We ran GGA-PBE on chalcopyrite AgAlSe2 and found that its volume is 25.3 Å³/atom. Experimentally, AgAlSe2 (I-42d) has a volume of 23.83 Å³/atom (diffraction).